ordered Mg0.5Zn0.5O (space group P4/mmm), -1.5% uniaxial deformation along [100] by DFT-PBEsol → volume 9 Å³ per atom
rock-salt InN, P = 10 GPa by GFN1-xTB (tight binding) → volume 13 Å³ per atom; vs expt.: InN (P63mc) at ambient pressure: volume = 15.39 Å³/atom (diffraction)
Mn4InAlB4 (space group Cmmm) by DFT-PBEsol (remark: doubtful: it relaxed to a cell whose proportions differ from the given one's by over 8%) → volume 10 Å³ per atom
CaMnSSe (space group Cm), -1.6% uniaxial deformation along [100] by DFT-PBEsol → volume 20 Å³ per atom
MoRu4 (space group P-6m2), (0001) plane strained biaxially by -2% by DFT-PBEsol → volume 13 Å³ per atom
CdTe5 (space group Pmna) by PBE+D4 → volume 32 Å³ per atom
delafossite LaCuO2 (space group R-3m), (0001) plane strained biaxially by +1.5% by DFT-PBE → volume 19 Å³ per atom; vs expt.: unstrained LaCuO2 (R-3m): volume = 18.10 Å³/atom (diffraction)
CsCdI2Br (space group C2) by MACE-MPA-0 (machine-learned potential) → volume 41 Å³ per atom
Ti4V4CN7 (space group Amm2) by MACE-MPA-0 (machine-learned potential) → volume 9 Å³ per atom
β-Sn3N4 (space group P63/m) by PET-OMAD-S (machine-learned potential) → volume 17 Å³ per atom
Ca2NiIn2O6 (space group I4/mmm) by PBE+U → volume 14 Å³ per atom
HfNb2N3 (space group I4/mmm), -1% uniaxial deformation along [001] by DFT-PBEsol → volume 11 Å³ per atom
Na2TaNbO6 (space group P4/mmm), (001) plane strained biaxially by -4.5% by DFT-PBEsol → volume 11 Å³ per atom
NbPbS2 (space group P6_3/mmc) by PET-OMAD-S (machine-learned potential) → volume 21 Å³ per atom
LaAlPb (space group I4_1md) by revTPSS → volume 28 Å³ per atom
CoNiGeSi (space group Pmn21), +2.4% uniaxial strain along [010] by DFT-PBE → volume 13 Å³ per atom